First-principles data

an optimally tuned hybrid with spin-orbit coupling run on ZrSi26C27 (space group F-43m) finished: computed band gap = 2.42 eV
r²SCAN run on Nb2HfC2 (space group #71) finished: surface energy of the lowest termination of the easiest face at the C-rich limit = 2.19 J/m², work function of the lowest termination of the easiest face at the C-rich limit = 3.85 eV
r²SCAN run on Ni6Fe5Ge (123) surface (space group #71) finished: work function = 4.84 eV
r²SCAN run on NbON (space group #109) finished: shear modulus = 62 GPa, Young's modulus = 169 GPa
r2SCAN+rVV10 run on CuGeAsS (space group #160) finished: elongation of the equilibrium shape = 1, flatness of the equilibrium shape = 1.43, share of the equilibrium shape on its main form of face = 35 %, mean surface energy of the equilibrium shape = 0.69 J/m², formation energy of a 5 nm particle = -0.148 eV per atom, sphericity of the equilibrium shape = 0.90
r²SCAN run on NiCoTa4 (space group #97) finished: net magnetic moment = 0.00 μB/atom
r²SCAN run on spiroffite-type Co2Te3O8 finished: formation energy = -1.13 eV/atom; vs experiment: formation enthalpy = -1514 kJ/mol (powder, 298.15 K, acid-solution calorimetry in 5 N HCl)
r²SCAN run on CrCo5 (space group Amm2) finished: formation energy = 0.17 eV/atom
G0W0 with spin-orbit coupling run on ordered Sc0.125In0.875N (space group #8) finished: computed band gap = 1.20 eV
GGA-PBEsol run on PtCaGe (space group #62) finished: density = 8.87 g/cm³, energy above competing phases = -29 meV/atom, states at Fermi level = 0.43 per eV per atom
r2SCAN+rVV10 run on tetragonal CeC2 (space group I4/mmm), (110) surface finished: surface energy = 0.93 J/m2
r²SCAN run on Hf6In2N (space group Fm-3m), (111) surface (remark: on (111), next to Hf) finished: barrier to splitting adsorbed H2 in r2SCAN = 0.02 eV, energy of H2's fragments side by side in r2SCAN = -2.56 eV
r²SCAN run on Ga3Cu3Te4Se2 (space group #5), neutral Cu monovacancy (V_Cu) finished: change of the net moment by a vacancy = 0.00 μB
r²SCAN run on ordered In0.125Ga0.875N (space group #216) finished: bulk modulus = 186 GPa
HSE run on Mg4TeO7 (space group #216) finished: net magnetic moment = 0.00 μB/atom
r²SCAN run on IrPtO4 (space group #65) finished: volume = 10.8 Å³/atom